DFT results

ZrTiSn2 in Pmn2_1, No. 31 | PBEsol | a 4.229 Å | b-axis lattice constant 7.152 Å | c-axis lattice parameter 5.564 Å | mass density 7.432 g/cm3 | average distance from each atom to its closest neighbor 2.797 Å | minimum interatomic distance 2.764 Å
copper dialuminide(010) surface in Cmmm, No. 65, slab thickness = 5.8 Å | LDA | average DOS within approximately ±0.2 eV of the Fermi level 0.362 states/eV per atom
Ge2SSe in P2_1/m, No. 11, nanosheet, 2 ML | rVV10 | E_vac − E_VBM 4.90 eV; vs experiment: Ge2SSe (alloy, Pnma): ionisation energy 5.6 eV (XPS)
BaSrBiCl in P4/mmm, (110) surface, 13.2 Å film | PBEsol | electron affinity (EA) 3.00 eV